Benchmark for YTaO4 (P2/c)

Band gap. In the lab it is 5.1 eV (optical gap, at an unstated temperature, from absorption and luminescence, on a powder). Calculations give 4.01 eV with LDA, 4.01 eV with PBEsol, 5.71 eV with HSE06, 4.58 eV with r2SCAN+rVV10, 6.74 eV with PBE0@PBE and 4.04 eV with PBE.